DFT-PBE gives cubic SrTiO3 (Pm-3m) ((001) in-plane biaxial strain of +0.8%) a density ρ of 4.922 g cm⁻³, a mean nearest-neighbor separation of 2.137 angstrom, a distance from titanium to the closest atom in its first coordination shell of 1.961 angstrom, a first-shell Ti bond distance (max.) of 1.986 angstrom and a strain component in the direction normal to (001) of -0.487 %. When unstrained SrTiO3 (perovskite, cubic, Pm-3m) is measured, the density is 5.116 g/cm³ (298 K, X-ray).
PBE+D3(BJ) gives Ga8Se5S3 (P3m1) (remark: doubtful) a density ρ of 4.682 g cm⁻³ and a lattice parameter c of 31.29 angstrom.
DFT-PBE predicts that 211 MAX phase Zr2AlC has a density ρ of 5.277 g cm⁻³, a mean nearest-neighbor separation of 2.487 angstrom, a lattice parameter a of 3.319 angstrom, a lattice parameter c of 14.61 angstrom and a Zr-site bond length averaged over the 3 nearest neighbours of 2.295 angstrom. Experiment gives it a density of 5.3 g/cm³ (theoretical density from lattice parameters) and a = 3.324, c = 14.571 Å (polycrystal, XRD).
DFT-PBEsol predicts that A15 Ta3Au ((110) in-plane biaxial strain of +1.5%) has a density ρ of 17.46 g cm⁻³, a mean nearest-neighbor separation of 2.669 angstrom, a distance from gold to the closest atom in its first coordination shell of 2.882 angstrom, a first-shell Au bond distance (max.) of 2.927 angstrom and a strain component in the direction normal to (110) of -1.516 %.
DFT-PBEsol gives La1 O6 Pb2 Rb1 (P4/mmm) a density ρ of 7.969 g cm⁻³, a mean nearest-neighbor separation of 2.292 angstrom, a lattice parameter a of 4.210 angstrom, a lattice parameter c of 8.639 angstrom and a Pb-site bond length averaged over the 6 nearest neighbours of 2.158 angstrom.
DFT-PBE predicts that antiperovskite Ca3SnO (Pm-3m) (+1.5% biaxial strain in the (001) plane) has a density ρ of 3.659 g cm⁻³, a mean nearest-neighbor separation of 2.628 angstrom, a distance from oxygen to the closest atom in its first coordination shell of 2.399 angstrom, a first-shell O bond distance (max.) of 2.455 angstrom and a strain component in the direction normal to (001) of -0.836 %.
DFT-PBE gives Hg2 Se1 Te3 Zn2 (Cm) a density ρ of 6.531 g cm⁻³, a mean nearest-neighbor separation of 2.675 angstrom, a lattice parameter a of 16.63 angstrom, a unit-cell parameter b of 4.454 angstrom, a lattice parameter c of 7.693 angstrom and a conventional unit-cell parameter β of 117.5 °.
DFT-r2SCAN gives bcc In a density ρ of 7.144 g cm⁻³, a mean nearest-neighbor separation of 3.261 angstrom, a lattice parameter a of 3.765 angstrom and an In-site bond length averaged over the 8 nearest neighbours of 3.261 angstrom. Measurements on In (I4/mmm) find a density of 7.25 g/cm³ (288 to 293 K).
DFT-PBEsol predicts that pyrochlore La2Ti2O7 (Fd-3m) has a density ρ of 5.788 g cm⁻³, a mean nearest-neighbor separation of 2.055 angstrom, a lattice parameter a of 10.37 angstrom and a La-site bond length averaged over the 8 nearest neighbours of 2.506 angstrom. Measurements on La2Ti2O7 (P21) find a density of 5.6 g/cm³.
DFT-PBEsol gives MgCu2-type ZrFe2 (uniaxial [110] strain of -0.75%) a density ρ of 8.106 g cm⁻³, a mean nearest-neighbor separation of 2.582 angstrom, a distance from zirconium to the closest atom in its first coordination shell of 2.860 angstrom, a first-shell Zr bond distance (max.) of 3.006 angstrom and a strain averaged over the two transverse directions of 0.226 %. Experimentally, unstrained ZrFe2 (Fd-3m) has a density of 7.69 g/cm³.
PBE+D3(BJ) gives ordered AlTe0.5Se0.5 (R3m) a density ρ of 3.943 g cm⁻³, a mean nearest-neighbor separation of 2.549 angstrom, a lattice parameter a of 3.902 angstrom, a lattice parameter c of 24.96 angstrom and an Al-site bond length averaged over the 4 nearest neighbours of 2.565 angstrom.
PBE+D3(BJ) predicts that Hf1 O8 Si2 Zr1 (Pmm2) has a density ρ of 5.688 g cm⁻³, a mean nearest-neighbor separation of 1.866 angstrom, a lattice parameter a of 3.012 angstrom, a unit-cell parameter b of 3.629 angstrom, a lattice parameter c of 12.12 angstrom and a Si-site bond length averaged over the 4 nearest neighbours of 1.813 angstrom.
DFT-PBEsol gives perovskite SrCoO3 ((001) in-plane biaxial strain of -1%) a density ρ of 6.043 g cm⁻³, a mean nearest-neighbor separation of 2.033 angstrom, a distance from oxygen to the closest atom in its first coordination shell of 1.869 angstrom, a first-shell O bond distance (max.) of 1.912 angstrom and a strain component in the direction normal to (001) of 1.278 %. When unstrained SrCoO3 (perovskite, Pm-3m) is measured, the density is 5.605 g/cm³ (from unit-cell volume).
DFT-PBE predicts that InGa3N4 (P3m1) has a density ρ of 6.165 g cm⁻³, a mean nearest-neighbor separation of 1.985 angstrom, a lattice parameter a of 3.303 angstrom, a lattice parameter c of 10.83 angstrom and a Ga-site bond length averaged over the 4 nearest neighbours of 1.995 angstrom.
DFT-PBEsol predicts that Cs2HgS2O6 (R-3m) has a density ρ of 5.328 g cm⁻³, a mean nearest-neighbor separation of 1.909 angstrom, a lattice parameter a of 5.699 angstrom, a lattice parameter c of 20.82 angstrom and a Hg-site bond length averaged over the 6 nearest neighbours of 2.413 angstrom.
rVV10 predicts that B4N3Sb (C2/m) has a density ρ of 3.292 g cm⁻³, a mean nearest-neighbor separation of 1.557 angstrom, a lattice parameter a of 37.59 angstrom, a unit-cell parameter b of 2.579 angstrom, a lattice parameter c of 4.332 angstrom and a conventional unit-cell parameter β of 95.79 °.